DFT results

A (010) slab of orthorhombic cobalt platinum silicide (CoPtSi₂) [Pmc2₁] (17.7 Å film) was studied in PBEsol, where its mean density of states in a window of roughly ±0.2 eV centred on EF equals 0.294 states/eV per atom.
A (101) slab of tetragonal Ta₂Si (ditantalum silicide) [I4/mcm] (3.9 Å film) was studied in PBEsol, where its mean density of states in a window of roughly ±0.2 eV centred on EF equals 0.866 states/eV per atom.
the trigonal Ni-Cu-Al compound NiCuAl₃ (112̄0) surface [P3m1] (8.1 Å film) was studied in PBEsol, where its average nearest-neighbor distance ⟨dNN⟩ equals 2.403 Å, its slab thickness between the outermost nuclei equals 6.254 Å and its smallest interatomic separation equals 2.332 Å.
Measurements on LiAlO2 (P41212) find a formation enthalpy of -1188 kJ/mol (298.15 K, isoperibol solution calorimetry). Within MACE-MPA-0 (machine-learned potential), layered alpha-lithium aluminium oxide is found to have an E_f of -2.85 eV per atom.
A neutral vacancy on the Ta sublattice in trigonal TaNbSSe₃ [P3m1] (24-atom cell) was studied in LDA, where its mean density of states in a window of roughly ±0.4 eV centred on EF equals 0.586 states/eV per atom.
Bi substituting for Hf (site 5 of 5) in Hf5ZrTiN7 [R3m] (6.67% Bi) was studied in PBE, where its mean density of states in a window of roughly ±0.4 eV centred on EF equals 0.329 states/eV per atom.
Within LDA, TaNbW2As8 [Cm] is found to have a volume per atom of 17.1 Å3/atom.
the trigonal InGaAsP (112̄0) surface [P3m1] (4.1 Å film) was studied in LDA, where its IP equals 5.75 eV.
Within HSE06, a (001) film of RbF (about 11 Å thick, with Ag for the outermost Rb) is found to have a CBM depth below vacuum of 3.98 eV.
Within PBE, a neutral vacancy on the W sublattice in trigonal WMoSeTe₃ [P3m1] (24-atom cell, from the pure elements) (remark: doubtful: it includes the strain energy of another functional's geometry) is found to have a defect formation enthalpy ΔHf of 2.22 eV.
Within PBEsol, cubic Li-Be-Ir-Cu compound LiBeIrCu [F4̄3m] is found to have an a of 5.547 Å, a ρ_calc of 10.58 g cm⁻³, an average nearest-neighbor distance ⟨dNN⟩ of 2.402 Å and a smallest interatomic separation of 2.402 Å.
the tetragonal ordered KCl₀.₅Br₀.₅ (110) surface [P4/mmm] (9.8 Å film) was studied in PBE, where its surface formation energy equals 0.10 J/m2.
Within PBE, a neutral vacancy on the O sublattice (3-fold site) in m-hafnium(IV) oxide (24-atom cell, Hf-rich) is found to have a defect formation enthalpy ΔHf of 1.14 eV.
Within SCAN, Hf4Sn3 [P6/mmm] (remark: doubtful: it includes the strain energy of another functional's geometry) is found to have an E_f of -0.11 eV per atom.
As measured, CeAl2 (Fd-3m) has a = 8.06 Å (C15 (Cu2Mg type), diffraction). Within PBEsol, CeAl2 [Fd-3m] is found to have an a of 7.863 Å.
An isolated sheet of trigonal B₂CTe [P3m1] (1 layer) was studied in PBE+rVV10L (remark: doubtful: it includes the strain energy of another functional's geometry), where its E_f equals 0.84 eV per atom.
Within HSE06, an isolated sheet of monoclinic Ge₄SSeTe₂ [P2₁/m] (1 layer) is found to have an IP of 4.69 eV.
Measurements on bulk CdSe (hexagonal, P63mc) find a band gap of 1.74 eV. the wurtzite cadmium(II) selenide (101̄0) surface (11.4 Å film) was studied in r2SCAN, where its calculated minimum direct band gap equals 1.568 eV.
the orthorhombic ordered Ta₀.₅Nb₀.₅P (010) surface [Imm2] (5.0 Å film) was studied in PBE, where its work function Φ equals 4.60 eV.
Within RPBE, a neutral Ta vacancy in Li2TaNbO6 [R3] (40-atom cell) (remark: doubtful) is found to have a cell spin magnetic moment of 5 Bohr magnetons.
Au2CuSn3 [P-6m2] was studied in RPBE, where its mean density of states in a window of roughly ±0.4 eV centred on EF equals 0.329 states/eV per atom.
Within rSCAN, an isolated sheet of tetragonal tin copper sulfide (SnCuS₂) [P4mm] (1 layer) (remark: doubtful) is found to have a work function Φ of 4.79 eV.
A sheet of In4Ga2Se3S3 was studied in PBEsol+D3(BJ) (remark: doubtful: it includes the strain energy of another functional's geometry), where its mixing energy relative to isostructural In₂SeS and Ga₂SeS sheets equals 14.88 meV per atom.
The (11-20) surface of Ga3AlAs4 [P3m1] (8.0 Å film) was studied in r2SCAN, where its IP equals 5.53 eV.